Calculated properties

DFT-r2SCAN gives Mg4CdHgZn2Se8 in Pm a unit cell dimension a of 7.243 Å, a lattice parameter b of 4.184 Å, a length of lattice vector c of 13.97 Å, a volumetric mass density of 4.671 g/cm^3, a ⟨d_NN⟩ of 2.541 Å and a lattice angle β of the conventional cell of 99.96 °.
DFT-r2SCAN gives Co5 Ir2 Pt3 in P3m1 (+0.75% (0001) biaxial strain) a unit cell dimension a of 2.697 Å, a length of lattice vector c of 21.16 Å, a volumetric mass density of 15.76 g/cm^3, a ⟨d_NN⟩ of 2.540 Å, a d_min(Ir–first shell) of 2.604 Å and a largest Ir–ligand distance in the first coordination shell of 2.823 Å.
DFT-r2SCAN gives Ba3 O9 Rh2 Sr1 in P-3m1 a unit cell dimension a of 5.757 Å, a length of lattice vector c of 8.133 Å, a volumetric mass density of 6.042 g/cm^3, a ⟨d_NN⟩ of 2.136 Å, a d_min(Ba–first shell) of 2.537 Å and a largest Ba–ligand distance in the first coordination shell of 2.881 Å.
HSE06+D3 predicts that orthorhombic silicon(IV) sulfide in Ibam has a unit cell dimension a of 5.564 Å, a lattice parameter b of 10.18 Å, a length of lattice vector c of 5.534 Å, a volumetric mass density of 1.954 g/cm^3, a ⟨d_NN⟩ of 2.126 Å and a d_min(Si–first shell) of 2.126 Å. In experiments on SiS2 (Ibam), a = 5.564 Å (structure determination, on the paper's own axes) and the density is 2020 kg/m³ (298 K).
DFT-HSE06 gives Al1 In4 P3 Sb2 in Imm2 a unit cell dimension a of 4.282 Å, a lattice parameter b of 4.309 Å, a length of lattice vector c of 30.34 Å, a volumetric mass density of 4.882 g/cm^3, a ⟨d_NN⟩ of 2.600 Å and a d_min(P–first shell) of 2.462 Å.
DFT-HSE06 predicts that Ge1 Sc2 Te4 in C2/m has a unit cell dimension a of 15.51 Å, a lattice parameter b of 4.154 Å, a length of lattice vector c of 7.231 Å, a volumetric mass density of 5.337 g/cm^3, a ⟨d_NN⟩ of 2.914 Å and a lattice angle β of the conventional cell of 116.0 °.
rev-vdW-DF2 gives Br4 In1 O1 W1 in C2/m (-3% (100) biaxial strain) a unit cell dimension a of 13.13 Å, a lattice parameter b of 3.694 Å, a length of lattice vector c of 7.483 Å, a volumetric mass density of 6.069 g/cm^3, a ⟨d_NN⟩ of 2.434 Å and a d_min(W–first shell) of 1.847 Å.
DFT-r2SCAN gives Au1 Pd2 V1 in R-3m a unit cell dimension a of 2.781 Å, a length of lattice vector c of 27.15 Å, a volumetric mass density of 12.62 g/cm^3 and a ⟨d_NN⟩ of 2.663 Å.
DFT-r2SCAN predicts that Ag2 Ba1 Se3 Sn1 Te1 in P1 (-2% (001) biaxial strain) has a unit cell dimension a of 6.601 Å, a lattice parameter b of 6.628 Å, a length of lattice vector c of 6.900 Å, a volumetric mass density of 5.912 g/cm^3, a ⟨d_NN⟩ of 2.671 Å and a d_min(Te–first shell) of 2.674 Å.
DFT-r2SCAN gives Ga3In4As4Sb3 in R3m (at 2 GPa) a unit cell dimension a of 4.282 Å, a length of lattice vector c of 73.37 Å, a volumetric mass density of 5.700 g/cm^3, a ⟨d_NN⟩ of 2.541 Å, a d_min(Sb–first shell) of 2.624 Å and a largest Sb–ligand distance in the first coordination shell of 2.804 Å.
DFT-r2SCAN predicts that Al4 As5 Ga2 P1 in P3m1 has a unit cell dimension a of 3.977 Å, a length of lattice vector c of 19.65 Å, a volumetric mass density of 4.029 g/cm^3 and a ⟨d_NN⟩ of 2.431 Å.
DFT-r2SCAN gives strontium pyroniobate in Cmc21 (uniaxial strain ∥ [100]: -1%) a unit cell dimension a of 3.925 Å, a lattice parameter b of 26.96 Å, a length of lattice vector c of 5.771 Å, a volumetric mass density of 5.145 g/cm^3, a ⟨d_NN⟩ of 2.009 Å and a d_min(Sr–first shell) of 2.463 Å. In the lab, Sr2Nb2O7 (Cmc21) shows a = 3.933, b = 26.726, c = 5.683 Å (on the paper's own axes). In the lab, unstrained Sr2Nb2O7 (Cmc21) shows a density of 5.1 g/cm³ (X-ray density).
r²SCAN+rVV10 gives Mo1 Pt3 Se7 Te1 in P3m1 (under 1 GPa) a unit cell dimension a of 3.692 Å, a length of lattice vector c of 21.82 Å, a volumetric mass density of 8.778 g/cm^3, a ⟨d_NN⟩ of 2.541 Å and an average of the 6 shortest interatomic distances from the Mo site of 2.597 Å.
DFT-PBEsol predicts that Bi1 O6 Pb2 Ta1 in C2/m (-3% (100) biaxial strain) has a unit cell dimension a of 10.09 Å, a lattice parameter b of 5.696 Å, a length of lattice vector c of 5.907 Å, a volumetric mass density of 10.42 g/cm^3, a ⟨d_NN⟩ of 2.114 Å and a d_min(Pb–first shell) of 2.490 Å.
DFT-PBEsol predicts that B2 Fe1 Pd1 in Imma (NM calculation) has a unit cell dimension a of 2.968 Å, a lattice parameter b of 3.185 Å, a length of lattice vector c of 15.03 Å, a volumetric mass density of 8.600 g/cm^3 and a ⟨d_NN⟩ of 1.980 Å.
DFT-r2SCAN gives N8 Nb5 Ta3 in P3m1 a unit cell dimension a of 2.948 Å, a length of lattice vector c of 23.05 Å, a volumetric mass density of 10.71 g/cm^3 and a ⟨d_NN⟩ of 2.227 Å.